{"compound": "Al3PAsSb", "space_group": "P3m1", "method": "PET-OMAD-S+D3(BJ) (machine-learned potential)", "shear modulus (Hill average) [GPa]": 32.02, "Young's modulus (Hill average) [GPa]": 83.20, "elastic constant C11 [GPa]": 113.9, "elastic constant C12 [GPa]": 48.40, "elastic constant C13 [GPa]": 40.40, "elastic constant C33 [GPa]": 136.4}
{"compound": "ordered Ba0.5Sr0.5Hf0.5Ti0.5O3", "space_group": "Pmmm", "system": "(001) biaxial strain, ε∥ = +1%, ε⊥ = 0", "method": "PET-MAD-S 1.6+D3(BJ) (machine-learned potential)", "energy relative to the unstrained cell [meV/atom]": 3.281, "mean in-plane stress, positive in tension [GPa]": 3.908}
{"compound": "TiSiC2", "space_group": "P63mc", "method": "HSEsol", "calculated band gap [eV]": 1.94}
{"compound": "Fe2P-type barium chloride", "system": "under uniaxial strain of -0.5% in the [11-20] direction", "method": "SevenNet-l3i5+D3(BJ) (machine-learned potential)", "volume [Å³/atom]": 29.2, "measured": "unstrained BaCl2 (Fm-3m): volume = 32.95 Å³/atom (diffraction)"}
{"compound": "ordered GaP0.5As0.5", "space_group": "P3m1", "method": "r²SCAN+D4", "remark": "without LO-TO splitting", "highest zone-center phonon frequency [cm-1]": 379}
{"compound": "ordered Sc0.25Ga0.25Al0.5N", "space_group": "P3m1", "system": "+1.5% equibiaxial strain in (0001)", "method": "PET-MAD-S 1.6 (machine-learned potential)", "energy relative to the unstrained cell [meV/atom]": 5.794, "mean in-plane stress, positive in tension [GPa]": 5.191}
{"compound": "Al4In2NSb5", "space_group": "P3m1", "method": "PET-OMAD-S (machine-learned potential)", "lowest optical phonon at the zone centre (negative if imaginary) [cm⁻¹]": -204.6}
{"compound": "face-centered cubic iridium", "method": "LDA", "density of states within about 0.2 eV of the Fermi level [states/eV per atom]": 0.882, "mean Fermi velocity [10⁵ m/s]": 8.156, "shear modulus (Hill average) [GPa]": 249.9, "Young's modulus (Hill average) [GPa]": 622.0, "elastic constant C11 [GPa]": 669.6, "elastic constant C12 [GPa]": 274.4, "measured": "shear modulus = 200 GPa, Young's modulus = 530 GPa (fcc, approximate), C11 = 609 GPa, C12 = 249 GPa (fcc)"}
{"compound": "ordered AlP0.5As0.5", "space_group": "R3m", "system": "under uniaxial strain of +1.5% in the [0001] direction", "method": "GGA-PBE", "remark": "without LO-TO splitting", "highest zone-center phonon frequency [cm-1]": 399}
{"compound": "nickel oxide", "space_group": "R-3m", "method": "TPSS", "largest spin moment on one atom [μB]": 1.414, "measured": "ordered moment = 1.8 μB (NaCl type, rhombohedrally distorted, for Ni)"}
{"compound": "PtZrS2Se2", "space_group": "P2/m", "method": "PBE+D3(BJ)", "hole mass (harmonic mean over directions) [m_e]": 0.467}
{"compound": "NbReS3Se", "system": "sheet", "method": "GGA-PBEsol", "calculated band gap [eV]": 1.11}
{"compound": "B27 iron monoboride", "system": "-1.2% equibiaxial strain in (001)", "method": "GGA-PBE", "remark": "doubtful", "energy relative to the unstrained cell [meV/atom]": 3.714}
{"compound": "γ-InSe", "space_group": "R3m", "system": "-3% uniaxial strain along [0001]", "method": "PBE+D3(BJ)", "lowest optical phonon at the zone centre (negative if imaginary) [cm⁻¹]": 40.22}
{"compound": "NbCr2MoP4", "space_group": "Pm", "system": "at 6 GPa", "method": "GGA-PBE", "volume [Å³/atom]": 13.7}
{"compound": "indium nitride", "space_group": "P63/mmc", "method": "PET-OMAD-S (machine-learned potential)", "shear modulus (Hill average) [GPa]": 42.82, "Young's modulus (Hill average) [GPa]": 118.0, "energy relative to the wurtzite structure [meV/atom]": 332.9, "Poisson's ratio (Hill average)": 0.379}
{"compound": "sodium lanthanum titanate", "space_group": "P4/mmm", "method": "SevenNet-l3i5 (machine-learned potential)", "lowest optical phonon at the zone centre (negative if imaginary) [cm⁻¹]": -57.60}
{"compound": "AlGa2In3N6", "space_group": "P3m1", "method": "PET-OMat-S+D3(BJ) (machine-learned potential)", "lowest optical phonon at the zone centre (negative if imaginary) [cm⁻¹]": 51.41}
{"compound": "silver iodide", "space_group": "F-43m", "system": "+3% equibiaxial strain in (001)", "method": "r²SCAN", "static dielectric constant": 6.7, "measured": "unstrained AgI (sphalerite, F-43m): static permittivity = 10"}
{"compound": "In3P2As", "space_group": "Imm2", "method": "GGA-PBEsol", "lowest optical phonon at the zone centre (negative if imaginary) [cm⁻¹]": 55.88}
{"compound": "ordered Hf0.25Zr0.75S2", "space_group": "P-4m2", "method": "SevenNet-0 (machine-learned potential)", "formation energy [eV/atom]": -1.39}
{"compound": "TaBiYKO6", "space_group": "P4mm", "method": "PBE+D3(BJ)", "volume [Å³/atom]": 15.0}
{"compound": "GaAlN2", "space_group": "P3m1", "method": "revPBE", "remark": "without LO-TO splitting", "highest zone-center phonon frequency [cm-1]": 675}
{"compound": "GaCoBa2F9", "space_group": "P21", "method": "r²SCAN", "calculated gap between filled and empty bands at the mesh's k-points, which can be wider than the band gap (0 if under 0.1 eV) [eV]": 1.94}
{"compound": "Gd3GeSi", "space_group": "Cmmm", "method": "PBE+U", "lattice constant a [Å]": 10.88, "lattice constant b [Å]": 10.95, "lattice constant c [Å]": 4.193}
{"compound": "Al3Sc2YN6", "space_group": "C2/m", "method": "GGA-PBEsol", "shortest distance from Y to its first shell of neighbours [Å]": 2.283, "longest distance from Y to its first shell of neighbours [Å]": 2.287}
{"compound": "ZnMg5O6", "space_group": "C2/m", "system": "+2% equibiaxial strain in (001)", "method": "GGA-PBE", "remark": "doubtful", "hole mass (harmonic mean over directions) [m_e]": 2.333}
{"compound": "Al5Ir", "space_group": "R-3c", "system": "+1.6% equibiaxial strain in (0001)", "method": "GGA-PBEsol", "lattice constant a [Å]": 4.746, "lattice constant c [Å]": 27.93, "density [g/cm³]": 5.982, "mean distance to the nearest neighbour [Å]": 2.720, "shortest distance from Ir to its first shell of neighbours [Å]": 2.741, "longest distance from Ir to its first shell of neighbours [Å]": 2.802}
{"compound": "VTi2ZrSi4", "space_group": "Pmmm", "method": "GGA-PBE", "density of states within about 0.2 eV of the Fermi level [states/eV per atom]": 0.568}
{"compound": "Bi3Sb5", "space_group": "R3m", "system": "+1.5% biaxial strain in the (0001) plane, other dimensions held", "method": "GGA-PBEsol", "energy relative to the unstrained cell [meV/atom]": 5.264, "mean in-plane stress, positive in tension [GPa]": 1.730}
{"compound": "BiSbSe2Te", "space_group": "R3m", "system": "-1.5% equibiaxial strain in (0001)", "method": "r²SCAN+D3(BJ)", "calculated band gap [eV]": 0.87, "measured": "unstrained BiSbSe2Te (tetradymite solid solution, R-3m): band gap = 0.3 eV (77 K, scanning tunneling spectroscopy)"}
{"compound": "anatase-type zirconia", "method": "vdW-DF2", "hole mass (harmonic mean over directions) [m_e]": 1.978}